monoclinic Li4 N6 Pb1 Sn1 Sr3 (space group Cm); optB88-vdW (remark: doubtful); harmonic average of the effective mass of holes over crystal directions: 0.593 m₀
tetragonal Fr2 I5 Nb1 Se1 (space group I4mm), lattice fixed to that of Fr2NbSeBr5; HSE; calculated energy band gap: 1.24 eV
orthorhombic SeOF2 (seleninyl difluoride) (space group Pca2_1); r2SCAN+D3(BJ) (remark: without LO-TO splitting); highest Γ-point phonon frequency: 957 cm-1
orthorhombic La2 Mg1 (space group Cmcm); TM; electronic density of states near the Fermi level (within about 0.2 eV): 1.146 states/eV per atom
tetragonal Ge1 Si2 (space group I4_1/amd), -2% uniaxial strain parallel to [100]; PET-OMat-S (machine-learned potential); strain energy: 3.981 meV per atom; longitudinal stress in uniaxial tension (+) or compression (−): -2.981 GPa
rhombohedral Hg4 S1 Te3 (space group R3m), lattice fixed to that of Cd4STe3; r²SCAN (remark: without LO-TO splitting); highest Γ-point phonon frequency: 240 cm-1
tetragonal F2 Hf1 O3 Sr2 (space group P4/nmm); HSE; calculated energy band gap: 5.22 eV
monoclinic Ga3 In1 P3 Sb1 (space group Pm), +6.75% shear deformation between [010] and [100]; r²SCAN; strain energy: 14.10 meV per atom; stress in shear: 2.818 GPa
rock-salt sodium bromide; rSCAN; calculated energy band gap: 4.84 eV [experimental value: band gap 7.5 eV (rock-salt, approximate)]
tetragonal Ag1 F4 La1 (space group P4/mmm); PBEsol+D3(BJ) (remark: doubtful); harmonic average of the effective mass of holes over crystal directions: 5.958 m₀
cubic Cu1 Pd2 Sn1 (space group Fm-3m); MS2; volume: 15.1 A^3/atom
ZrTiAu (space group I4mm); GGA-PBEsol (remark: without LO-TO splitting); highest Γ-point phonon frequency: 256 cm-1
tetragonal B2 C2 Y1 (space group P4/mbm); MACE-MPA-0 (machine-learned potential); volume: 10.2 A^3/atom
PoGa2S4 (space group I4/m); r2SCAN+D3(BJ); static relative permittivity: 12.8
trigonal Cd1 S3 Te1 Zn3 (space group P3m1); GGA-PBEsol; lowest zone-center optical phonon frequency (negative if imaginary): 24.45 cm-1
wurtzite magnesium telluride, P = 1 GPa; GGA-PBEsol; volume: 32.5 A^3/atom [experimental value: MgTe (P63mc) at ambient pressure: volume 33.00 Å³/atom (diffraction)]